Computed values

* InP, -1.5% uniaxial strain along [110], other dimensions held: PBE0 calculated minimum direct energy gap 2.028 eV; vs experimental value: unstrained InP (F-43m): band gap = 1.29 eV (298 K)
* Co8Si3Ge (Pm), -3% uniaxial strain along [010]: WC (remark: doubtful: the average over energy may be far from the value at the Fermi level itself, and can even change the other way) electronic DOS in a window of about ±0.4 eV centered on the Fermi energy 1.007 states/eV per atom
* NaLiTa2O6 (R3): GGA-PBEsol electron effective mass 2.39 m_0
* PdNi3SiGe3 (Pm), +1.2% uniaxial strain along [100]: MACE-MPA-0 (machine-learned potential) strain energy 0.632 meV atom⁻¹, stress along the uniaxial loading direction (positive for tension) 1.183 GPa
* Sb4S3Se3 (P2_1/m), +1% biaxial strain in the (001) plane: r2SCAN+D3(BJ) hole effective mass (harmonic mean over directions) 0.904 m_0, strain energy 1.139 meV atom⁻¹, average in-plane stress (tensile positive) 0.734 GPa
* Ti4Mo2AlSn (R-3m): GGA-PBE electronic DOS in a window of about ±0.2 eV centered on the Fermi energy 0.539 states/eV per atom
* GeSn3O8 (R3m): MACE-MPA-0 (machine-learned potential) formation enthalpy -1.4 eV per atom
* LuNi2Si2 (I4/mmm): WC calculated band-gap energy 0.0 eV
* LaMn2Ge2 (I4/mmm), -3% biaxial strain in the (001) plane: GGA-PBEsol electronic DOS in a window of about ±0.2 eV centered on the Fermi energy 0.646 states/eV per atom, spin polarization near EF -26.35 %, largest single-site spin moment (m_max) 2.197 μB; vs experimental value: unstrained LaMn2Ge2 (I4/mmm): ordered moment = 3 μB (for Mn, 2 K, neutron diffraction)
* W2MoO9 (Cmmm), at 5 GPa: HSE06@PBE calculated band-gap energy 1.9 eV
* NiRuCuAl (F-43m): GGA-PBE atomic volume 13 Å3/atom
* Pb4SSeTe2 (Pmm2), -0.8% biaxial strain in the (010) plane: r²SCAN atomic volume 31 Å3/atom
* Si3Ge3P8 (Pm): GGA-PBE atomic volume 22 Å3/atom
* Al7Te10 (R32), +0.5% biaxial strain in the (10-10) plane: GGA-PBEsol c lattice constant 17.98 Å, crystal density 4.508 g/cm³, mean nearest-neighbour distance 2.610 Å, shortest bond length from Al to its first coordination sphere 2.565 Å, longest Al–X distance (X = first-shell neighbor) 2.684 Å, lattice strain perpendicular to the (10-10) planes -0.282 %; vs experimental value: unstrained Al7Te10 (R32): a = 14.395, c = 17.932 Å (crystal structure determination)
* NbO2, atomically thin sheet: GGA-PBE mean nearest-neighbour distance 2.082 Å, distance between the outermost atomic planes 2.354 Å, lattice constant a 2.976 Å, average nearest-neighbor distance at the 3-coordinate O site 2.082 Å
* NiCu2Sn (Pmmn): LDA electronic DOS in a window of about ±0.2 eV centered on the Fermi energy 0.422 states/eV per atom
* Sr2HfTiO6 (P4/mmm), +3% uniaxial strain along [100]: GGA-PBEsol c lattice constant 4.000 Å, crystal density 6.368 g/cm³, mean nearest-neighbour distance 2.140 Å, shortest bond length from Hf to its first coordination sphere 2.000 Å, longest Hf–X distance (X = first-shell neighbor) 2.066 Å, mean strain normal to the load axis -0.726 %
* Mg2SnSe6S, atomically thin sheet: r2SCAN+D3(BJ) (remark: doubtful) ionisation energy 6.5 eV
* WMoTe4 (P-6m2): GW (G0W0@PBE) calculated band-gap energy 1.0 eV
* W4SeS7 (Cm), -1% biaxial strain in the (100) plane: r2SCAN+D3(BJ) lattice constant a 25.69 Å, cell length b 3.152 Å, c lattice constant 5.456 Å, crystal density 7.990 g/cm³, mean nearest-neighbour distance 2.407 Å, shortest bond length from Se to its first coordination sphere 2.516 Å
* GaN (P6_3/mmc): GGA-PBEsol (remark: doubtful: it includes the strain energy of another functional's geometry) energy difference ΔE with respect to the wurtzite phase 568.5 meV atom⁻¹
* YIn3N4 (C2/m): GGA-PBE atomic volume 13 Å3/atom
* Ga2CS (R3m): vdW-DF2 atomic volume 18 Å3/atom
* Rb2Ge2Br3I3 (Cm): optB88-vdW calculated minimum direct energy gap 0.586 eV